DFT results

Ga<sub>2</sub>SnTe (space group I-42d, no. 122) by Boltzmann equation in r2SCAN+rVV10 -> relative coherence contribution to the lattice thermal conductivity at room temperature (BTE, r2SCAN) 1.63 %, ratio of maximum to minimum directional lattice thermal conductivity at room temperature from the Boltzmann transport equation with the r2SCAN functional 1.15, smallest principal value of the lattice thermal conductivity tensor at room temperature from the Boltzmann transport equation with r²SCAN 8.45 W/(m K), average phonon linewidth-to-frequency ratio at room temperature from the Boltzmann transport equation with r2SCAN 1.21 %, r²SCAN+rVV10 κ<sub>l</sub>,avg at room temperature 9.3 W/(m K)
Mg<sub>2</sub>CdZnSe<sub>4</sub> (space group I-42m, no. 121) by Boltzmann equation in r2SCAN -> relative coherence contribution to the lattice thermal conductivity at room temperature (BTE, r2SCAN) 1.00 %, ratio of maximum to minimum directional lattice thermal conductivity at room temperature from the Boltzmann transport equation with the r2SCAN functional 1.23, smallest principal value of the lattice thermal conductivity tensor at room temperature from the Boltzmann transport equation with r²SCAN 6.57 W/(m K), average phonon linewidth-to-frequency ratio at room temperature from the Boltzmann transport equation with r2SCAN 0.90 %, mean phonon thermal conductivity at room temperature calculated with the r2SCAN functional 7.59 W/(m K)
bismuth tellurobromide (space group P3m1, no. 156) by Boltzmann equation in r2SCAN+D4 -> relative coherence contribution to the lattice thermal conductivity at room temperature (BTE, r2SCAN) 1.49 %, isotropic average of the lattice thermal conductivity tensor at room temperature (Boltzmann transport, r2SCAN meta-GGA) 2.29 W/(m K), mean fractional phonon linewidth ⟨Γ/ω⟩ at room temperature from vdW-corrected r²SCAN 2.5 %, smallest principal value of the lattice thermal conductivity tensor at room temperature from the Boltzmann transport equation with r²SCAN 0.68 W/(m K), ratio of the largest to the smallest principal lattice thermal conductivity at room temperature in r2SCAN with van der Waals interactions 4.58; vs expt.: thermal conductivity 1.3 W/(m K) (295 K, less the electrons' part, experimental lattice part)
scheelite hafnium germanate by Boltzmann equation in r2SCAN -> relative coherence contribution to the lattice thermal conductivity at room temperature (BTE, r2SCAN) 2.99 %, ratio of maximum to minimum directional lattice thermal conductivity at room temperature from the Boltzmann transport equation with the r2SCAN functional 1.42, smallest principal value of the lattice thermal conductivity tensor at room temperature from the Boltzmann transport equation with r²SCAN 9.72 W/(m K), mean phonon Γ/ω (r2SCAN, 300 K) 1.1 %, mean phonon thermal conductivity at room temperature calculated with the r2SCAN functional 12.46 W/(m K)
FeAsTe (space group P21/c) by Boltzmann equation in r2SCAN+rVV10 -> relative coherence contribution to the lattice thermal conductivity at room temperature (BTE, r2SCAN) 0.54 %, ratio of maximum to minimum directional lattice thermal conductivity at room temperature from the Boltzmann transport equation with the r2SCAN functional 1.29, smallest principal value of the lattice thermal conductivity tensor at room temperature from the Boltzmann transport equation with r²SCAN 16.60 W/(m K), average phonon linewidth-to-frequency ratio at room temperature from the Boltzmann transport equation with r2SCAN 0.32 %, isotropic average of the lattice thermal conductivity tensor at room temperature (Boltzmann transport, r2SCAN meta-GGA) 19.34 W/(m K)
Mg<sub>2</sub>Ge<sub>2</sub>SbP<sub>3</sub> (space group C2, no. 5) by Boltzmann equation in r2SCAN -> relative coherence contribution to the lattice thermal conductivity at room temperature (BTE, r2SCAN) 0.71 %, ratio of maximum to minimum directional lattice thermal conductivity at room temperature from the Boltzmann transport equation with the r2SCAN functional 1.20, smallest principal value of the lattice thermal conductivity tensor at room temperature from the Boltzmann transport equation with r²SCAN 10.55 W/(m K), average phonon linewidth-to-frequency ratio at room temperature from the Boltzmann transport equation with r2SCAN 0.87 %, isotropic average of the lattice thermal conductivity tensor at room temperature (Boltzmann transport, r2SCAN meta-GGA) 11.60 W/(m K), mean phonon thermal conductivity κ<sub>ph</sub> at room temperature and 20 nm grain size calculated with the r2SCAN functional 2.59 W/(m K)
CuBe<sub>2</sub>GaS<sub>4</sub> (space group I-42m, no. 121) by Boltzmann equation in r2SCAN -> relative coherence contribution to the lattice thermal conductivity at room temperature (BTE, r2SCAN) 0.75 %, ratio of maximum to minimum directional lattice thermal conductivity at room temperature from the Boltzmann transport equation with the r2SCAN functional 1.23, smallest principal value of the lattice thermal conductivity tensor at room temperature from the Boltzmann transport equation with r²SCAN 17.47 W/(m K), average phonon linewidth-to-frequency ratio at room temperature from the Boltzmann transport equation with r2SCAN 0.78 %, isotropic average of the lattice thermal conductivity tensor at room temperature (Boltzmann transport, r2SCAN meta-GGA) 20.10 W/(m K)
GaAlSb<sub>2</sub> (space group R3m, no. 160) by Boltzmann equation in r2SCAN+rVV10 -> relative coherence contribution to the lattice thermal conductivity at room temperature (BTE, r2SCAN) 0.13 %, ratio of the largest to the smallest principal lattice thermal conductivity at room temperature in r2SCAN with van der Waals interactions 1.08, lattice thermal conductivity along the least conductive direction at room temperature (dispersion-corrected r2SCAN) 38.12 W/(m K), mean fractional phonon linewidth ⟨Γ/ω⟩ at room temperature from vdW-corrected r²SCAN 0.4 %, isotropic average of the lattice thermal conductivity tensor at room temperature (Boltzmann transport, r2SCAN meta-GGA) 40.16 W/(m K)
LaAgO<sub>2</sub> (space group R-3m, no. 166) by Boltzmann equation in r2SCAN -> relative coherence contribution to the lattice thermal conductivity at room temperature (BTE, r2SCAN) 1.37 %, ratio of maximum to minimum directional lattice thermal conductivity at room temperature from the Boltzmann transport equation with the r2SCAN functional 1.20, lattice thermal conductivity along the least conductive direction at room temperature (r2SCAN) 7.70 W/(m K), average phonon linewidth-to-frequency ratio at room temperature from the Boltzmann transport equation with r2SCAN 2.65 %, isotropic average of the lattice thermal conductivity tensor at room temperature (Boltzmann transport, r2SCAN meta-GGA) 8.21 W/(m K)
In<sub>2</sub>SbAs (space group I-42d, no. 122) by Boltzmann equation in r2SCAN+rVV10 -> relative coherence contribution to the lattice thermal conductivity at room temperature (BTE, r2SCAN) 1.21 %, average phonon linewidth-to-frequency ratio at room temperature from the Boltzmann transport equation with r2SCAN 1.24 %
AgMg2InS4 (space group Cm) by Boltzmann equation in r2SCAN+rVV10 -> relative coherence contribution to the lattice thermal conductivity at room temperature (BTE, r2SCAN) 8.99 %, ratio of the largest to the smallest principal lattice thermal conductivity at room temperature in r2SCAN with van der Waals interactions 2.47, lattice thermal conductivity along the least conductive direction at room temperature (dispersion-corrected r2SCAN) 0.95 W/(m K), mean fractional phonon linewidth ⟨Γ/ω⟩ at room temperature from vdW-corrected r²SCAN 3.4 %, isotropic average of the lattice thermal conductivity tensor at room temperature (Boltzmann transport, r2SCAN meta-GGA) 1.61 W/(m K)
Ca<sub>3</sub>Sn<sub>2</sub>O<sub>7</sub> (space group Cmc2<sub>1</sub>, no. 36) by Boltzmann equation in r2SCAN -> relative coherence contribution to the lattice thermal conductivity at room temperature (BTE, r2SCAN) 13.45 %, ratio of maximum to minimum directional lattice thermal conductivity at room temperature from the Boltzmann transport equation with the r2SCAN functional 1.29, smallest principal value of the lattice thermal conductivity tensor at room temperature from the Boltzmann transport equation with r²SCAN 4.11 W/(m K), average phonon linewidth-to-frequency ratio at room temperature from the Boltzmann transport equation with r2SCAN 1.98 %, isotropic average of the lattice thermal conductivity tensor at room temperature (Boltzmann transport, r2SCAN meta-GGA) 4.77 W/(m K), mean phonon thermal conductivity κ<sub>ph</sub> at room temperature and 20 nm grain size calculated with the r2SCAN functional 2.38 W/(m K)
Ga<sub>4</sub>SiO<sub>8</sub> (space group C2/m, no. 12) by Boltzmann equation in r2SCAN -> relative coherence contribution to the lattice thermal conductivity at room temperature (BTE, r2SCAN) 4.25 %, ratio of maximum to minimum directional lattice thermal conductivity at room temperature from the Boltzmann transport equation with the r2SCAN functional 2.18, smallest principal value of the lattice thermal conductivity tensor at room temperature from the Boltzmann transport equation with r²SCAN 7.47 W/(m K), average phonon linewidth-to-frequency ratio at room temperature from the Boltzmann transport equation with r2SCAN 2.37 %, mean phonon thermal conductivity at room temperature calculated with the r2SCAN functional 11.31 W/(m K)
chalcopyrite CuBSe<sub>2</sub> by Boltzmann equation in r2SCAN -> relative coherence contribution to the lattice thermal conductivity at room temperature (BTE, r2SCAN) 2.64 %, ratio of maximum to minimum directional lattice thermal conductivity at room temperature from the Boltzmann transport equation with the r2SCAN functional 1.15, smallest principal value of the lattice thermal conductivity tensor at room temperature from the Boltzmann transport equation with r²SCAN 6.92 W/(m K), average phonon linewidth-to-frequency ratio at room temperature from the Boltzmann transport equation with r2SCAN 1.38 %, mean phonon thermal conductivity at room temperature calculated with the r2SCAN functional 7.3 W/(m K)
monoclinic silver(II) oxide by Boltzmann equation in r2SCAN -> relative coherence contribution to the lattice thermal conductivity at room temperature (BTE, r2SCAN) 2.45 %, ratio of maximum to minimum directional lattice thermal conductivity at room temperature from the Boltzmann transport equation with the r2SCAN functional 1.56, smallest principal value of the lattice thermal conductivity tensor at room temperature from the Boltzmann transport equation with r²SCAN 5.31 W/(m K), average phonon linewidth-to-frequency ratio at room temperature from the Boltzmann transport equation with r2SCAN 1.40 %, isotropic average of the lattice thermal conductivity tensor at room temperature (Boltzmann transport, r2SCAN meta-GGA) 6.68 W/(m K), mean phonon thermal conductivity κ<sub>ph</sub> at room temperature and 20 nm grain size calculated with the r2SCAN functional 3.69 W/(m K)
alpha-magnesium sulfate by Boltzmann equation in r2SCAN -> relative coherence contribution to the lattice thermal conductivity at room temperature (BTE, r2SCAN) 3.15 %, ratio of maximum to minimum directional lattice thermal conductivity at room temperature from the Boltzmann transport equation with the r2SCAN functional 1.78, lattice thermal conductivity along the least conductive direction at room temperature (r2SCAN) 7.10 W/(m K), average phonon linewidth-to-frequency ratio at room temperature from the Boltzmann transport equation with r2SCAN 1.52 %, isotropic average of the lattice thermal conductivity tensor at room temperature (Boltzmann transport, r2SCAN meta-GGA) 9.23 W/(m K)
Bi<sub>4</sub>CdO<sub>9</sub> (space group P2/c, no. 13) by Boltzmann equation in r2SCAN -> relative coherence contribution to the lattice thermal conductivity at room temperature (BTE, r2SCAN) 33.42 %, ratio of the largest to the smallest principal lattice thermal conductivity at room temperature calculated with r2SCAN 1.21, lattice thermal conductivity along the least conductive direction at room temperature (r2SCAN) 1.22 W/(m K), mean phonon Γ/ω (r2SCAN, 300 K) 4.6 %, isotropic average of the lattice thermal conductivity tensor at room temperature (Boltzmann transport, r2SCAN meta-GGA) 1.31 W/(m K)
delafossite CuScO2 (space group R-3m) by Boltzmann equation in r2SCAN -> relative coherence contribution to the lattice thermal conductivity at room temperature (BTE, r2SCAN) 0.67 %, ratio of the largest to the smallest principal lattice thermal conductivity at room temperature calculated with r2SCAN 1.5, lattice thermal conductivity along the least conductive direction at room temperature (r2SCAN) 19.24 W/(m K), mean phonon Γ/ω (r2SCAN, 300 K) 1.6 %, isotropic average of the lattice thermal conductivity tensor at room temperature (Boltzmann transport, r2SCAN meta-GGA) 22.44 W/(m K)
ZnAlAsSe (space group R3m, no. 160) by Boltzmann equation in r2SCAN -> relative coherence contribution to the lattice thermal conductivity at room temperature (BTE, r2SCAN) 0.32 %, ratio of maximum to minimum directional lattice thermal conductivity at room temperature from the Boltzmann transport equation with the r2SCAN functional 1.21, smallest principal value of the lattice thermal conductivity tensor at room temperature from the Boltzmann transport equation with r²SCAN 15.99 W/(m K), average phonon linewidth-to-frequency ratio at room temperature from the Boltzmann transport equation with r2SCAN 0.67 %, isotropic average of the lattice thermal conductivity tensor at room temperature (Boltzmann transport, r2SCAN meta-GGA) 18.20 W/(m K)
MgGa<sub>2</sub>SiN<sub>4</sub> (space group I-42m, no. 121) by Boltzmann equation in r2SCAN+rVV10 -> relative coherence contribution to the lattice thermal conductivity at room temperature (BTE, r2SCAN) 0.15 %, ratio of maximum to minimum directional lattice thermal conductivity at room temperature from the Boltzmann transport equation with the r2SCAN functional 1.11, smallest principal value of the lattice thermal conductivity tensor at room temperature from the Boltzmann transport equation with r²SCAN 83.22 W/(m K), average phonon linewidth-to-frequency ratio at room temperature from the Boltzmann transport equation with r2SCAN 0.36 %, isotropic average of the lattice thermal conductivity tensor at room temperature (Boltzmann transport, r2SCAN meta-GGA) 89.11 W/(m K), average κ<sub>lat</sub> (r2SCAN+vdW, 300 K, grain size 20 nm) 11.61 W/(m K)
chalcopyrite silver gallium selenide by Boltzmann equation in r2SCAN -> relative coherence contribution to the lattice thermal conductivity at room temperature (BTE, r2SCAN) 15.00 %, ratio of maximum to minimum directional lattice thermal conductivity at room temperature from the Boltzmann transport equation with the r2SCAN functional 1.14, smallest principal value of the lattice thermal conductivity tensor at room temperature from the Boltzmann transport equation with r²SCAN 0.77 W/(m K), average phonon linewidth-to-frequency ratio at room temperature from the Boltzmann transport equation with r2SCAN 5.10 %, mean phonon thermal conductivity at room temperature calculated with the r2SCAN functional 0.83 W/(m K); vs expt.: thermal conductivity 1 W/(m K) (295 K)
Gd<sub>3</sub>AlO<sub>6</sub> (space group Cmc2<sub>1</sub>, no. 36) by Boltzmann equation in r2SCAN -> relative coherence contribution to the lattice thermal conductivity at room temperature (BTE, r2SCAN) 7.53 %, average phonon linewidth-to-frequency ratio at room temperature from the Boltzmann transport equation with r2SCAN 1.97 %
BaZn<sub>2</sub>O<sub>3</sub> (space group Immm, no. 71) by Boltzmann equation in r2SCAN -> relative coherence contribution to the lattice thermal conductivity at room temperature (BTE, r2SCAN) 9.90 %, ratio of maximum to minimum directional lattice thermal conductivity at room temperature from the Boltzmann transport equation with the r2SCAN functional 1.10, smallest principal value of the lattice thermal conductivity tensor at room temperature from the Boltzmann transport equation with r²SCAN 3.90 W/(m K), mean phonon Γ/ω (r2SCAN, 300 K) 4.8 %, mean phonon thermal conductivity at room temperature calculated with the r2SCAN functional 4.07 W/(m K)
orthorhombic PdS2 (space group Pbca) by Boltzmann equation in r2SCAN+rVV10 -> relative coherence contribution to the lattice thermal conductivity at room temperature (BTE, r2SCAN) 0.26 %, ratio of the largest to the smallest principal lattice thermal conductivity at room temperature in r2SCAN with van der Waals interactions 11.6, smallest principal value of the lattice thermal conductivity tensor at room temperature from the Boltzmann transport equation with r²SCAN 2.96 W/(m K), mean fractional phonon linewidth ⟨Γ/ω⟩ at room temperature from vdW-corrected r²SCAN 0.6 %, isotropic average of the lattice thermal conductivity tensor at room temperature (Boltzmann transport, r2SCAN meta-GGA) 22.51 W/(m K)